DFT (PBEsol) predicts that tetragonal SrCuNiAs₂ (I4̄m2) has a density of states within about 0.2 eV of the Fermi energy of 0.384 states/eV per atom.
DFT-LDA gives a nanosheet of hexagonal NbSeTe (P6₃mc) (2 layers) a density of states within about 0.2 eV of the Fermi energy of 1.040 states/eV per atom.
DFT-LDA predicts that L12 Pt3Mn (Pm-3m) has a density of states within about 0.2 eV of the Fermi energy of 0.874 states/eV per atom, a near-E_F spin polarization of 25.52 % and a maximum local spin moment of 3.821 Bohr magnetons. Measurements on it find an ordered moment of 3.6 μB (for Mn, 77 K, neutron diffraction with magnetization).
DFT (PBEsol) gives Heusler LiAg2In (Fm-3m) a density of states within about 0.2 eV of the Fermi energy of 0.288 states/eV per atom and a mean Fermi speed of 12.19 10⁵ m/s.
DFT (PBE) gives an orthorhombic CoNiB₂(010) slab (Pmc2₁) (3.9 Å film) a density of states within about 0.2 eV of the Fermi energy of 1.008 states/eV per atom.
revPBE predicts that a (11-20) film of WN (about 7 Å thick) has a density of states within about 0.2 eV of the Fermi energy of 0.625 states/eV per atom.
DFT (PBE) predicts that a 4H-silver(101̄0) slab (P6₃/mmc) (5.1 Å film) (remark: doubtful) has a density of states within about 0.2 eV of the Fermi energy of 0.317 states/eV per atom.
DFT (PBE) predicts that hexagonal HfMoN₂ (P6̄m2) has a density of states within about 0.2 eV of the Fermi energy of 0.279 states/eV per atom, a mean Fermi speed of 2.341 10⁵ m/s, a Voigt–Reuss–Hill shear modulus of 181.5 GPa, a polycrystalline Young's modulus (Hill) of 450.2 GPa, a C11 of 513.8 GPa and a C12 of 166.3 GPa.
r2SCAN+SOC predicts that orthorhombic PtNiSi₂ (Pmc2₁) has a density of states within about 0.2 eV of the Fermi energy of 0.216 states/eV per atom.
DFT (PBE) gives a monoclinic PtNiGeSi(010) slab (P2₁/m) (5.4 Å film) a density of states within about 0.2 eV of the Fermi energy of 0.578 states/eV per atom.
DFT (PBEsol) gives orthorhombic ordered TaAs₀.₅P₀.₅ (Imm2) a density of states within about 0.2 eV of the Fermi energy of 0.141 states/eV per atom.
DFT (PBEsol) gives trigonal Al₂Cu (P3̄m1) a density of states within about 0.2 eV of the Fermi energy of 0.249 states/eV per atom and a mean Fermi speed of 10.11 10⁵ m/s.